Calculations on RuW2NbO8 (ruthenium tungsten niobium oxide) (space group Cmmm) (+4.5% uniaxial strain along [001]) with DFT-PBE (remark: doubtful) yield a DOS near E_F (about ±0.4 eV) of 0.339 states/eV per atom. Calculations on HfNbTi2O8 (space group Pmmm) with DFT-PBEsol yield a DOS near E_F (about ±0.4 eV) of 0.400 states/eV per atom. With DFT-PBEsol, we obtain for Na5InGe2 (sodium indium germanide) (space group P21/m) (+1.6% uniaxial strain along [100], other dimensions held) (remark: doubtful: the average over energy may be far from the value at the Fermi level itself, and can even change the other way) a DOS near E_F (about ±0.4 eV) of 0.184 states/eV per atom. Calculations on Mo3ReS4Se4 (space group P3m1) (at 2 GPa) with PBE+D3(BJ) yield a DOS near E_F (about ±0.4 eV) of 0.247 states/eV per atom and a largest single-site spin moment (m_max) of 0.000 Bohr magnetons. With DFT-PBE, we obtain for NbWV2O8 (space group P2/m) a DOS near E_F (about ±0.4 eV) of 0.498 states/eV per atom, a spin polarization P close to the Fermi level of 69.38 % and a largest single-site spin moment (m_max) of 1.644 Bohr magnetons. With DFT-PBEsol, we obtain for L10 FePd (space group P4/mmm) (spins ferromagnetic) a DOS near E_F (about ±0.4 eV) of 0.743 states/eV per atom, a spin polarization P close to the Fermi level of -58.63 % and a largest single-site spin moment (m_max) of 2.890 Bohr magnetons. As measured, FePd (P4/mmm) has an ordered moment of 3.01 μB (for Fe, extrapolated from room temperature to 0 K, by neutron diffraction). With DFT (LDA), we obtain for Heusler VMn2Al (remark: doubtful) a DOS near E_F (about ±0.4 eV) of 0.753 states/eV per atom and a largest single-site spin moment (m_max) of 1.243 Bohr magnetons. Measurements on it find an ordered moment of 1.5 μB (for Mn, give or take 0.3, by neutron diffraction). Calculations on InB5N6 (space group P3m1) with rev-vdW-DF2 yield a DOS near E_F (about ±0.4 eV) of 0.139 states/eV per atom. With DFT-PBEsol, we obtain for Ni2PAs (space group Amm2) a DOS near E_F (about ±0.4 eV) of 0.531 states/eV per atom. Calculations on LuNi4P2 (lutetium nickel phosphide) (space group P42/mnm) with DFT-PBEsol yield a DOS near E_F (about ±0.4 eV) of 0.673 states/eV per atom. With TPSS, we obtain for HfZr2TaSe8 (hafnium zirconium tantalum selenide) (space group C2/m) (remark: doubtful) a DOS near E_F (about ±0.4 eV) of 0.270 states/eV per atom. With DFT-PBE, we obtain for AuMn intermetallic (space group Pm-3m) a DOS near E_F (about ±0.4 eV) of 0.579 states/eV per atom, a largest single-site spin moment (m_max) of 3.792 Bohr magnetons and a highest Gamma-point phonon wavenumber of the calculated cell of 188.1 cm-1. When AuMn (distorted CsCl type, P4/mmm) is measured, the ordered moment is 3.5 μB (for Mn). With RPBE, we obtain for C14 Laves phase TiFe2 (space group P63/mmc) (-1.6% biaxial strain in the (0001) plane) (remark: doubtful) a DOS near E_F (about ±0.4 eV) of 1.075 states/eV per atom, a spin polarization P close to the Fermi level of -9.30 %, a largest single-site spin moment (m_max) of 1.832 Bohr magnetons, an E_strain of 6.722 meV atom⁻¹ and a mean biaxial stress (tension positive) of -4.867 GPa. Measurements on TiFe2 (P63/mmc) find an ordered moment of 1.4 μB (for Fe, the largest, on the 6h site, at 4 K). With DFT-PBE, we obtain for TaSiC2 (space group P63mc) (P3m1 order with 50% unlike pairs) a DOS near E_F (about ±0.4 eV) of 0.360 states/eV per atom and a relative energy taking the P3m1 atomic ordering with 25% unlike-species pairs as zero of 84.12 meV atom⁻¹. Calculations on Co4GeSi3 (space group P21) with SCAN yield a DOS near E_F (about ±0.4 eV) of 0.526 states/eV per atom. With DFT (LDA), we obtain for NbSnSSe3 (space group P3m1) a DOS near E_F (about ±0.4 eV) of 0.555 states/eV per atom.